Computed values

NbTi2N3 (Immm, orthorhombic), -2% biaxial strain in the (010) plane
functional: LAK
calculated band gap: 0.0 eV

CoFeTaTi (F-43m, cubic), -1% biaxial strain in the (001) plane
functional: DFT-HSE06
remark: doubtful
net moment: 0.5 μB per atom

Pd4Pt2Cu2Co (Imm2, orthorhombic)
functional: DFT-r2SCAN
net moment: 0.4 μB per atom

AlZr4CN4 (Imm2, orthorhombic), on the lattice of Zr4CrCN4
functional: DFT-PBEsol
mean distance to the nearest neighbour: 2.208 Å
mean distance from the Al site to its 6 nearest neighbours: 2.191 Å

C6H14Se5 (C2, monoclinic), at 3 GPa
functional: rVV10
mean electron mass: 0.85 electron masses

Al2CuNi3Hf2 (P3m1, trigonal), at 6 GPa
functional: DFT-r2SCAN
calculated band gap: 0.0 eV

Cu4O3 (I4_1/amd, tetragonal), +0.75% uniaxial strain along [100]
functional: DFT-PBEsol
density of states within about 0.4 eV of the Fermi level: 0.444 states/eV per atom
spin polarisation near the Fermi level: 3.39 %
largest spin moment on one atom: 0.275 μB
observed: unstrained Cu4O3 (I41/amd): ordered moment 0.46 μB (single crystal, for Cu, single-crystal neutron diffraction)

Al3Co3NbTi (Pmm2, orthorhombic)
functional: PBEsol+SOC
density of states within about 0.2 eV of the Fermi level: 1.030 states/eV per atom
largest spin moment on one atom: 1.031 μB
largest orbital moment on one atom, in size: 0.052 μB